Computed values

We ran RPBE on rocksalt ZrN and found that its volume is 12.3 Å³ per atom. When ZrN (Fm-3m) is measured, the volume is 11.99 Å³/atom (diffraction).